Calculated properties

CsYHgSe3 (Cmcm, #63), geometry optimized at the r²SCAN+rVV10 level by DD-r²SCANH with spin-orbit coupling -> computed minimum direct energy gap 2.75 eV [experimental value: band gap 2.54 eV (single crystal, (001) face, single-crystal optical absorption)]
α-Mn3O4 by r²SCAN0 -> bulk modulus B 155 GPa [experimental value: bulk modulus 137 GPa (hausmannite, powder, isothermal, K' assumed 4, diamond anvil cell XRD)]
fluorite-type LuH2 by r2SCAN -> cohesive energy per atom 3.76 eV/atom
MnNi (P4/mmm, #123) by AM05 (remark: in its own antiferromagnetic order) -> net magnetization 0.00 μB/atom
uvarovite garnet Ca3Cr2Si3O12 by BEEF-vdW (remark: in its own antiferromagnetic order) -> net magnetization 0.00 μB/atom
half-Heusler HfCoSb (F-43m, #216) by revPBE -> formation energy from the elements -0.66 eV/atom
alpha-MnS (Fm-3m) by HSE06+D3 (remark: D3 may have made this false) -> Mn spin moment 4.37 μB [experimental value: ordered moment 5 μB (α, for Mn, 4.2 K)]
Sr-åkermanite (Sr2MgSi2O7) (P-421m, #113) by HSE06 -> computed energy gap 6.31 eV [experimental value: optical gap 7.29 eV (powder, 10 K, host exciton peak in synchrotron VUV excitation spectrum)]
orthorhombic LiCuVO4 by r²SCAN+D3 -> lattice parameter a 5.629 Å, unit-cell edge length b 5.724 Å, lattice parameter c 8.646 Å [experimental value: a = 5.662, c = 8.758 Å (orthorhombic, Imma setting, diffraction, on the paper's own axes)]
cubic perovskite KMnF3 by revPBE+D3 -> rigidity modulus μ of the isotropic aggregate 26.3 GPa, Young's modulus (isotropic average) 68.2 GPa, Poisson's ratio (polycrystalline average) 0.298, elastic tensor component C11 97.6 GPa, elastic tensor component C12 35.8 GPa, elastic tensor component C13 35.8 GPa [experimental value: shear modulus 30.96 GPa (cubic perovskite, 298 K, Hill average of single-crystal elastic constants, ultrasonic pulse), Poisson's ratio 0.294 (perovskite, single crystal, 298 K, Hill average of single-crystal constants, ultrasonic pulse), C11 114.6 GPa (cubic, single crystal, Brillouin scattering), C12 40.5 GPa (cubic, single crystal, Brillouin scattering)]
defect chalcopyrite ZnGa2S4 by r²SCAN+D3 -> lattice parameter a 5.275 Å, lattice parameter c 10.331 Å [experimental value: a = 5.274, c = 10.44 Å (thiogallate)]
A15 Cr3Si by OFR2 -> lattice parameter a 4.470 Å [experimental value: a = 4.555 Å (A15)]
Hg3Se2Br2 (C2/m, #12) by HSE06, corrected for spin-orbit coupling -> formation energy from the elements -0.48 eV/atom
L12 NbRh3 by MACE-MPA-0 (a learned potential that was trained on PBE), at its own relaxed structure and not DFT's -> mean atomic volume 14.9 A^3/atom [experimental value: volume 14.43 Å³/atom (diffraction)]
La2O2(SO4) (C2/c, #15) by r²SCAN0 -> lattice parameter a 14.354 Å, unit-cell edge length b 4.272 Å, lattice parameter c 8.353 Å, unit cell parameter beta 107.05 degrees [experimental value: a = 14.349, b = 4.285, c = 8.386 Å (powder, neutron and X-ray diffraction, on the paper's own axes)]
D024 TiNi3 by PBE+D3 -> rigidity modulus μ of the isotropic aggregate 111 GPa, Young's modulus (isotropic average) 283 GPa, Poisson's ratio (polycrystalline average) 0.278, elastic tensor component C11 373 GPa, elastic tensor component C12 144 GPa, elastic tensor component C13 118 GPa
rutile-type NiF2 by r2SCAN -> formation energy from the elements -2.26 eV/atom [experimental value: formation enthalpy -158 kcal/mol (298 K)]
NbCo3 (P63mc, #186) by revTPSS -> mean atomic volume 11.9 A^3/atom
Sr2Si5N8 (Pmn21, #31) by HSE06 -> computed energy gap 4.49 eV [experimental value: optical gap 4.68 eV (at an unstated temperature, by diffuse reflection, on a powder)]
h-LuMnO3 (P63cm, #185) by AM05 -> mean atomic volume 11.7 A^3/atom [experimental value: volume 11.96 Å³/atom (293 K, diffraction)]
Nb3Se5Cl7 (P21/m, #11), geometry optimized at the r²SCAN+rVV10 level by HISS -> computed energy gap 2.45 eV [experimental value: band gap 1.49 eV (monoclinic, 300 K)]
CdSiP2 chalcopyrite by r²SCAN0 -> T_D 406 K [experimental value: Debye temperature 282 K (chalcopyrite)]
antiferroelectric orthorhombic NaNbO3 (Pbcm, #57) by rVV10 -> lattice parameter a 5.546 Å, unit-cell edge length b 5.624 Å, lattice parameter c 15.620 Å [experimental value: a = 3.898 Å (perovskite, on the paper's own axes)]
FeSO4 (Pnma, #62) by B3LYP -> lattice parameter a 8.786 Å, unit-cell edge length b 6.942 Å, lattice parameter c 4.878 Å [experimental value: a = 8.704, b = 6.801, c = 4.787 Å (293 K, diffraction, on the paper's own axes)]
B1 PbS by vdW-DF3-opt2 -> bulk modulus B 58 GPa [experimental value: bulk modulus 52.9 GPa]
altaite (PbTe) by MS2 -> elastic tensor component C33 125 GPa, elastic tensor component C44 14.8 GPa, elastic tensor component C66 14.8 GPa [experimental value: C44 13 GPa (altaite, 298 K)]
La4FeSb2S10 (Pbcm, #57) by B3LYP -> computed energy gap 2.49 eV [experimental value: La4FeSb2S10 (phase not stated): optical gap 1.0 eV]
2H-SnS2 (P-3m1) by OFR2 -> mean atomic volume 23.5 A^3/atom
PbVO2(SeO3)F (Pbca, #61) by optB88-vdW -> formation energy from the elements -1.88 eV/atom
Ni2Mo3O8 (P63mc, #186) by HSE06+D3 (remark: D3 may have made this false; in its own antiferromagnetic order) -> net magnetization 0.00 μB/atom
LiGaSe2 (Pna21) by vdW-DF2 -> formation energy from the elements -0.96 eV/atom
AuTeI (P21/c, #14) by r²SCAN0 -> computed minimum direct energy gap 2.31 eV [experimental value: optical gap 0.9 eV (approximate value, spectral reflectance)]